* β-pyrochlore Os2CsO6, +2% uniaxial strain along [001]: SevenNet-0 (machine-learned potential) volume 15.2 Å³ per atom
* rock-salt SnTe in Fm-3m: PET-OMat-S (machine-learned potential) volume 32.8 Å³ per atom [measured: volume = 31.55 Å³/atom (diffraction)]
* SiO2 in P3121, +1.2% biaxial strain in the (0001) plane: non-SCC DFTB (tight binding) volume 12.6 Å³ per atom [measured: unstrained SiO2 (P3121): volume = 12.58 Å³/atom (diffraction)]
* W2SeTe3 in P3m1: PBE+D3(BJ) volume 23.1 Å³ per atom
* cotunnite-type SrH2: PBE volume 14.9 Å³ per atom [measured: volume = 14.93 Å³/atom (293 K, diffraction)]
* CaCsI2Br in Pmmm, -1% biaxial strain in the (001) plane: PET-OMat-S (machine-learned potential) volume 43.6 Å³ per atom
* CdSiPSb in R3m: RPBE volume 27.5 Å³ per atom
* GeSnO2 in P4mm: LDA volume 14.6 Å³ per atom